Calculated properties

Mn(NH2)2 [C2/c] by r²SCAN+rVV10 → calculated smallest direct band-gap energy E_g,dir 2.32 eV
rubidium lead trichloride (RbPbCl3) [No. 127] by HSE06 → calculated smallest direct band-gap energy E_g,dir 4.36 eV
BaMgAsH [No. 31] by HSE06 → calculated smallest direct band-gap energy E_g,dir 2.63 eV
SrAl2Se4 [No. 97] by HSE06 → calculated smallest direct band-gap energy E_g,dir 4.11 eV
CuAlSeS [No. 62] by GGA-PBE → calculated smallest direct band-gap energy E_g,dir 1.57 eV
Rh2TeBr4Cl [No. 2] by HSE06 → calculated smallest direct band-gap energy E_g,dir 1.71 eV
Cu4Hf3O8 [No. 166] by HSE06 → calculated smallest direct band-gap energy E_g,dir 3.23 eV
BeCO3 [R3] by HSE06 → calculated smallest direct band-gap energy E_g,dir 7.28 eV, mass density 1.77 g/cm^3
Li2S2 [I4/mcm] by HSE06 → calculated smallest direct band-gap energy E_g,dir 3.37 eV, mass density 1.57 g/cm^3, energy relative to competing phases 136 meV per atom
RbNaZrF6 [No. 129] by HSE06 → calculated smallest direct band-gap energy E_g,dir 9.16 eV
KSbS2 [No. 15] by HSE06 → calculated smallest direct band-gap energy E_g,dir 2.37 eV, calculated E_g (with SOC) 2.28 eV, mass density 3.07 g/cm^3, energy relative to competing phases -37 meV per atom [experiment: band gap 1.67 eV (polycrystal, 300 K, database entry flagged as not calculated), density 3.19 g/cm³ (direct density measurement)]
aluminum oxyhydroxide (AlO(OH)) [No. 36] by PBE0 → calculated smallest direct band-gap energy E_g,dir 7.98 eV, mass density 3.10 g/cm^3, energy relative to competing phases -23 meV per atom [experiment: AlO(OH) (diaspore, Pnma): density 3.378 g/cm³ (298 K, X-ray density)]